{"compound": "CdHg3SeTe3", "space_group": "Pmm2", "method": "MACE-MPA-0 (machine-learned potential)", "bulk modulus B [GPa]": 36}
{"compound": "Ba2ZrPbO6", "space_group": "Fm-3m", "method": "DFT (PBEsol)", "bulk modulus B [GPa]": 142}
{"compound": "Zn2HfSnO6", "space_group": "R3", "method": "MACE-MPA-0 (machine-learned potential)", "bulk modulus B [GPa]": 131}
{"compound": "GaBNAs", "space_group": "P-6m2", "method": "PBE+D3(BJ)", "bulk modulus B [GPa]": 74}
{"compound": "TiSiC2", "space_group": "P3m1", "method": "DFT (PBEsol)", "bulk modulus B [GPa]": 190}
{"compound": "Ga3P2As", "space_group": "P3m1", "system": "with the lattice vectors of In3P2As", "method": "GFN1-xTB (tight binding)", "bulk modulus B [GPa]": 28}
{"compound": "wurtzite CdTe", "method": "DFT (PBE)", "bulk modulus B [GPa]": 38, "experiment": "CdTe (zincblende, F-43m): bulk modulus 42 GPa"}
{"compound": "In3SbAs2", "space_group": "P3m1", "method": "SevenNet-0 (machine-learned potential)", "bulk modulus B [GPa]": 39}
{"compound": "AuNi", "space_group": "P4/mmm", "method": "EAM (force field)", "remark": "doubtful: it relaxed to a cell whose proportions differ from the given one's by over 8%", "bulk modulus B [GPa]": 142}
{"compound": "NbP2", "space_group": "I4/mmm", "method": "r2SCAN meta-GGA", "bulk modulus B [GPa]": 169}
{"compound": "HgBa2Ca2Zn3O8", "space_group": "P4/mmm", "method": "SevenNet-0 (machine-learned potential)", "bulk modulus B [GPa]": 76}
{"compound": "MoGa7", "space_group": "Fm-3m", "method": "PET-OMat-S (machine-learned potential)", "bulk modulus B [GPa]": 88}
{"compound": "Hf3S5Se", "space_group": "P3m1", "method": "PET-OMAD-S+D3(BJ) (machine-learned potential)", "bulk modulus B [GPa]": 48}
{"compound": "NbFeSb", "space_group": "F-43m", "method": "PET-OMat-S (machine-learned potential)", "bulk modulus B [GPa]": 145}
{"compound": "Cd2ZnTe3", "space_group": "Imm2", "method": "DFT (PBEsol)", "bulk modulus B [GPa]": 44}
{"compound": "Cs3Cl2Br", "space_group": "Immm", "method": "DFT (PBE)", "bulk modulus B [GPa]": 12}
{"compound": "Ba2CaMoO6", "space_group": "Fm-3m", "method": "DFT-LDA", "bulk modulus B [GPa]": 136}
{"compound": "CsZnF3", "space_group": "Pm-3m", "method": "PET-MAD-S 1.6 (machine-learned potential)", "bulk modulus B [GPa]": 76}
{"compound": "fcc Ag", "method": "DFT (PBE)", "bulk modulus B [GPa]": 93, "experiment": "bulk modulus 100.7 GPa (298 K, isothermal)"}
{"compound": "As2S3", "space_group": "C2/m", "method": "MACE-MPA-0+D3(BJ) (machine-learned potential)", "bulk modulus B [GPa]": 25, "experiment": "As2S3 (monoclinic alpha (orpiment), P21/c): bulk modulus 13.3 GPa (300 K, high-pressure powder XRD)"}
{"compound": "2H-CuGaO2", "space_group": "P63/mmc", "method": "MACE-MPA-0 (machine-learned potential)", "bulk modulus B [GPa]": 131, "experiment": "CuGaO2 (delafossite, R-3m): bulk modulus 202 GPa (powder)"}
{"compound": "CdHgMn2S4", "space_group": "P3m1", "method": "PET-OMat-S (machine-learned potential)", "remark": "not the ground state", "bulk modulus B [GPa]": 56}
{"compound": "Zn2SeTe", "space_group": "P2", "method": "Stillinger-Weber (force field)", "remark": "doubtful: it relaxed to a cell whose proportions differ from the given one's by over 8%", "bulk modulus B [GPa]": 93}
{"compound": "PtPdSi", "space_group": "P-62m", "method": "DFT (PBE)", "bulk modulus B [GPa]": 196}
{"compound": "ordered Si1.5Ge0.5C", "space_group": "P3m1", "method": "PET-MAD-S 1.6 (machine-learned potential)", "bulk modulus B [GPa]": 148}
{"compound": "Li3As", "space_group": "P6_3/mmc", "system": "with the lattice vectors of Li3P", "method": "WC", "bulk modulus B [GPa]": 48}
{"compound": "InB2N3", "space_group": "P3m1", "method": "PET-OMat-S (machine-learned potential)", "bulk modulus B [GPa]": 212}
{"compound": "PdPtGe", "space_group": "Amm2", "method": "PET-MAD-S 1.6 (machine-learned potential)", "bulk modulus B [GPa]": 165}
{"compound": "L12 Pt3Pb", "space_group": "Pm-3m", "system": "with the lattice vectors of Pt3Sn", "method": "SevenNet-l3i5 (machine-learned potential)", "bulk modulus B [GPa]": 236}
{"compound": "Li8SnO6", "space_group": "P6_3cm", "method": "MACE-MPA-0 (machine-learned potential)", "bulk modulus B [GPa]": 73}
{"compound": "ordered Mg0.5Zn0.5O", "space_group": "P3m1", "method": "rigid-ion Morse (force field)", "bulk modulus B [GPa]": 134}
{"compound": "GaB5N3As3", "space_group": "Cm", "method": "PET-OMAD-S (machine-learned potential)", "bulk modulus B [GPa]": 163}